First-principles data

orthorhombic Zn4MgSe4Te (Imm2), (001) plane strained biaxially by -2.4%; HSE; calculated VBM–CBM gap 2.2 eV
tetragonal Li2SrBaS2F2 (P4mm); HSE; calculated VBM–CBM gap 4.6 eV
tetragonal Co4Sc3LaGe2Si2 (I4mm), (001) plane strained biaxially by -3%; HSE; calculated VBM–CBM gap 0.2 eV
trigonal AcLi2NaP2 (P-3m1); r²SCAN; calculated VBM–CBM gap 1.2 eV
Sr2Ge3Se8 (C2/m), at 2 GPa; HSE; calculated VBM–CBM gap 0.5 eV
trigonal TiCaN2 (P3m1); DD-r²SCANH; calculated VBM–CBM gap 2.6 eV
trigonal CdHg2Te3 (P-3m1); LAK; calculated VBM–CBM gap 0.0 eV
orthorhombic Al2BAs3 (Imm2), shear strain of +0.75% between the [001] and [100] directions; GW (G₀W₀@r²SCAN); calculated VBM–CBM gap 1.5 eV
Mg2AsP7 (P1), -3% uniaxial strain along [001]; B3LYP; calculated VBM–CBM gap 1.5 eV
Ta6C (P-31m); HSE; calculated VBM–CBM gap 0.0 eV
Ge6H22N2O6P2 (P21/c); GW (G₀W₀@r²SCAN); calculated VBM–CBM gap 6.2 eV
monoclinic Sr2SnO4 (strontium orthostannate) (P21/c), uniaxial [010] strain of +1.6%, laterally clamped; HSE; calculated VBM–CBM gap 4.0 eV; vs measured: unstrained Sr2SnO4 (Cmce): optical gap = 4.6 eV (roughly, at an unstated temperature, by optical absorption)
monoclinic SnSrCs2GeTe4 (Cm); HSE; calculated VBM–CBM gap 1.2 eV
monoclinic NbMoCN (C2/m); GGA-PBEsol; calculated VBM–CBM gap 0.0 eV
tetragonal Al4CoGd2Ge2 (I4/mmm); GGA-PBEsol; calculated VBM–CBM gap 0.0 eV
monoclinic C7F5N (Pc); r²SCAN+rVV10; calculated VBM–CBM gap 3.9 eV